Simulation summary

formula & symmetry & case & functional & remark & net magnetization [μB per atom] & measured \\
\hline
Ba$_{3}$NiO$_{4}$ & #167 & ε$_{biax}$ = +1% in the (0001) plane, all other strains zero & HLE16 & - & 0.2 & - \\
tetrataenite (NiFe) & - & +3.38% [100]/[001] shear strain & PBEsol & - & 1.6 & unstrained Fe0.5Ni0.5 (alloy, Fm-3m): saturation moment per atom = 1.69 μB (experimental value quoted from Swartzendruber et al.) \\
FePt$_{3}$ & #139 & under biaxial strain of -1.5% in the (001) plane & HSE06 & - & 1.2 & unstrained FePt3 (disordered fcc, Fm-3m): saturation moment per atom = 1 μB (disordered by cold working, low temperature) \\
MnWP$_{2}$ & #194 & - & MGGAC & - & 0.6 & - \\
RuFe$_{2}$ZnC & #123 & +3.6% axial strain along [001] at fixed cross-section & WC & - & 0.8 & - \\
MgFeC$_{2}$O$_{6}$ & #148 & - & PBEsol & - & 0.4 & - \\
Ba$_{4}$CuO$_{5}$ & #87 & - & HSE06 & - & 0.1 & - \\
stannite copper manganese tin sulfide & #121 & -1% uniaxial strain parallel to [001] & LDA & - & 0.6 & unstrained Cu2MnSnS4 (I-42m): saturation moment per atom = 0.5875 μB (in a saturating field, 1.4 K, vibrating-sample magnetometry) \\
ZnCoTe$_{2}$ & #115 & - & r²SCAN+rVV10 & - & 0.0 & - \\
NiMoO4 & Cmcm & spins parallel & N12 & - & 0.3 & - \\
Cr2VNb2N5 & P1 & P1 order & GAM & - & 0.7 & - \\
Zr$_{2}$Ti$_{2}$CrN$_{5}$ & #8 & moments aligned ↑↑↓ & HSE06 & - & 0.1 & - \\
Ir$_{7}$Ni & #225 & +1.5% uniaxial strain parallel to [110] & r2SCAN & - & 0.3 & - \\
FeS & P-6m2 & on the lattice of TiS & HSE06 & - & 2.0 & - \\
W$_{3}$Co$_{3}$Pt$_{2}$ & #25 & - & r2SCAN & - & 0.7 & - \\
Sr$_{2}$NiO$_{4}$ & #139 & in the ferromagnetic phase & r2SCAN & doubtful: the run may have ended in a false, metastable or unconverged electronic or spin state & 0.0 & - \\
CsErSe2 & No. 166 & - & HSE06 & - & 0.7 & - \\
CrPtF$_{6}$ & #2 & AFM stacking of FM (001) layers & HSE06 & - & 0.1 & - \\
MnFe2Ni & P4/mmm & +0.8% biaxial strain in the (001) plane & PBEsol & doubtful & 0.7 & - \\
Mo$_{2}$Co$_{5}$Rh & #38 & under biaxial strain of +3% in the (010) plane & HSE03 & - & 1.0 & - \\
TiFeIrZn & #216 & moments aligned in the same direction & HSE06 & - & 0.4 & - \\
Ho2CN2O2 & P-3m1 & at 5 GPa & HSE06 & - & 1.1 & - \\
Fe3Co2Sn3 & R3m & at 3 GPa & AM05 & - & 0.8 & - \\
Ti$_{3}$Co$_{13}$ & #187 & - & PBEsol & - & 0.9 & - \\